{"formula": "tetragonal Sb4AlP5", "sg": "I-4m2, No. 119", "case": "on the lattice of In4AlP5", "xc": "r²SCAN", "calculated band gap [eV]": 0.00}
{"formula": "ScCd2Zn", "sg": "Fm-3m", "xc": "r²SCAN", "average DOS within approximately ±0.2 eV of the Fermi level [states/eV per atom]": 0.334, "average vF [10⁵ m/s]": 7.589, "Voigt–Reuss–Hill shear modulus [GPa]": 25.90, "Young's modulus (Voigt–Reuss–Hill average) [GPa]": 69.90, "C11 [GPa]": 91.63, "C12 [GPa]": 70.14}
{"formula": "Ta3W2Al6", "sg": "Cmmm", "xc": "optB88-vdW", "average DOS within approximately ±0.4 eV of the Fermi level [states/eV per atom]": 0.484}
{"formula": "trigonal Cs2TaI6", "sg": "P-3m1, No. 164", "xc": "MS-PBEl", "remark": "doubtful: it relaxed to a cell whose proportions differ from the given one's by over 8%", "heat of formation [eV/atom]": -0.96}
{"formula": "Ga5AlN4P2", "sg": "R3", "xc": "GGA-PBEsol", "V/N [Å³/atom]": 13.8}
{"formula": "monoclinic CuAg2NbS3Te", "sg": "Cm, No. 8", "case": "Cm order with 50% unlike pairs", "xc": "WC", "remark": "doubtful: it includes the strain energy of another functional's geometry", "heat of formation [eV/atom]": -0.41}
{"formula": "Co3PtNi4", "sg": "P4/mmm", "xc": "MACE-MPA-0 (machine-learned potential)", "V/N [Å³/atom]": 11.7}
{"formula": "monoclinic C9H9ClO3", "sg": "P2_1, No. 4", "case": "at 2 GPa", "xc": "LDA", "calculated lowest direct band-gap energy E_dir [eV]": 2.733}
{"formula": "tetragonal CrGeAl2", "sg": "I4/mmm, No. 139", "xc": "r²SCAN", "V/N [Å³/atom]": 15.0}
{"formula": "orthorhombic MgCdHfO4", "sg": "Imma, No. 74", "case": "on the lattice of MgZnHfO4", "xc": "evGW@r2SCAN", "calculated lowest direct band-gap energy E_dir [eV]": 5.482}
{"formula": "hexagonal Nb2AlC", "sg": "P6_3/mmc, No. 194", "case": "on the lattice of Zr2AlC", "xc": "r²SCAN", "C33 [GPa]": 140.8, "C44 [GPa]": 78.55, "ν_VRH": 0.095, "longitudinal acoustic velocity (polycrystalline average) [km s⁻¹]": 5.554, "polycrystalline transverse sound velocity [km s⁻¹]": 3.715, "ΘD (elastic) [K]": 466.4, "measured": "Nb2AlC (P63/mmc): transverse speed of sound 4.31 km/s (by ultrasonic pulse echo, on a polycrystal); unstrained Nb2AlC (211 MAX phase, P63/mmc): longitudinal speed of sound 7165 m/s, or 7.165 km/s, Debye temperature 540 K (calorimetric); unstrained Nb2AlC (P63/mmc): Poisson's ratio 0.21 (polycrystal, ultrasonic speeds of sound)"}
{"formula": "W3VCrN5", "sg": "R3m", "case": "at 3 GPa", "xc": "HSE12s", "remark": "not the ground state", "net magnetization [μB/atom]": 0.47}
{"formula": "rhombohedral AlAgF6", "sg": "R-3, No. 148", "case": "-1% uniaxial strain along [0001]", "xc": "PET-OMAD-S (machine-learned potential)", "energy relative to the unstrained structure [meV/atom]": 0.199, "axial stress under uniaxial loading (tensile positive) [GPa]": -0.525}
{"formula": "monoclinic NbWGe2Si2", "sg": "C2/m, No. 12", "case": "at 5 GPa", "xc": "SCAN", "average DOS within approximately ±0.2 eV of the Fermi level [states/eV per atom]": 0.246}
{"formula": "high-pressure clinoenstatite (MgSiO3)", "sg": "C2/c", "case": "+1% biaxial strain in the (100) plane", "xc": "revTPSS", "strong-absorption edge at α = 10 × 10⁴ cm⁻¹ [eV]": 6.487, "589 nm reflectivity [%]": 6.993, "real part of the complex refractive index at 589 nm": 1.719, "k (589 nm)": 0.000, "real part of the complex refractive index at 193 nm": 1.980, "k (193 nm)": 0.150, "measured": "unstrained MgSiO3 (enstatite): refractive index 1.66 (at 589 nm, single listed value)"}
{"formula": "Pu4As3P", "sg": "Pm-3m", "xc": "HISS", "remark": "doubtful: the cells may be in different spin or electronic states, so their differences needn't come from the stated change", "net magnetization [μB/atom]": 2.49}
{"formula": "rhombohedral IrCo3Pt", "sg": "R3m, No. 160", "xc": "GGA-PBEsol", "remark": "doubtful", "average DOS within approximately ±0.2 eV of the Fermi level [states/eV per atom]": 1.250}
{"formula": "tetragonal PdAu6Al", "sg": "P4/mmm, No. 123", "xc": "MACE-MPA-0 (machine-learned potential)", "bulk modulus B0 [GPa]": 134}
{"formula": "C5H3Cl2HgI2N", "sg": "C2/c", "xc": "LDA", "hole eff. mass (directional harmonic avg.) [m_e]": 1.323}
{"formula": "Ag7Cu", "sg": "P4/mmm", "xc": "EAM (force field)", "V/N [Å³/atom]": 16.4}
{"formula": "rhombohedral MgPb3S3Se", "sg": "R3m, No. 160", "case": "+4.5% biaxial strain in the (0001) plane", "xc": "AM05", "V/N [Å³/atom]": 25.5}
{"formula": "monoclinic OsRuRh8", "sg": "P2/m, No. 10", "xc": "OFR2", "average DOS within approximately ±0.2 eV of the Fermi level [states/eV per atom]": 1.176}
{"formula": "monoclinic C14H10N4S4", "sg": "C2/m, No. 12", "case": "-3.6% uniaxial strain along [001]", "xc": "r2SCAN+D3(BJ)", "average DOS within approximately ±0.4 eV of the Fermi level [states/eV per atom]": 0.169, "energy relative to the unstrained structure [meV/atom]": 2.898, "axial stress under uniaxial loading (tensile positive) [GPa]": -2.776}
{"formula": "C16H10ZnN4O2", "sg": "P-1", "case": "+2.4% uniaxial strain along [100], other dimensions held", "xc": "r2SCAN+D3(BJ)", "remark": "doubtful", "hole eff. mass (directional harmonic avg.) [m_e]": 2.690}
{"formula": "orthorhombic Nb5Sn", "sg": "Cmmm, No. 65", "xc": "HSE06", "remark": "without LO-TO splitting", "highest Γ-point phonon frequency [1/cm]": 250}
{"formula": "tetragonal TiTaNiAl5", "sg": "P4/mmm, No. 123", "xc": "WC", "average DOS within approximately ±0.2 eV of the Fermi level [states/eV per atom]": 0.742, "DOS spin polarization near EF [%]": 24.32, "maximum site-projected spin moment [μB]": 0.370}
{"formula": "CsLuCl2Br2", "sg": "R3m", "case": "at 1.5 GPa", "xc": "r²SCAN", "hole eff. mass (directional harmonic avg.) [m_e]": 1.707}
{"formula": "HfPd4In3", "sg": "R-3m", "xc": "PET-OMAD-S (machine-learned potential)", "heat of formation [eV/atom]": -0.61}
{"formula": "tetragonal RuZn", "sg": "P4/mmm, No. 123", "case": "on the lattice of FeZn", "xc": "PBEsol+DMFT", "largest screened d-shell local moment in the paramagnetic phase [μB]": 0.289, "max. d-shell μ_inst [μB]": 1.476, "m*/m_band": 1.321}
{"formula": "YZrTiNi9", "sg": "R3m", "case": "+2% biaxial strain in the (0001) plane", "xc": "LDA", "average DOS within approximately ±0.4 eV of the Fermi level [states/eV per atom]": 1.125}
{"formula": "Sc4AsS4", "sg": "C2/m", "xc": "PET-OMAD-S (machine-learned potential)", "heat of formation [eV/atom]": -1.90}
{"formula": "tetragonal WRh2", "sg": "I4/mmm, No. 139", "xc": "HSE06", "calculated band gap [eV]": 0.00}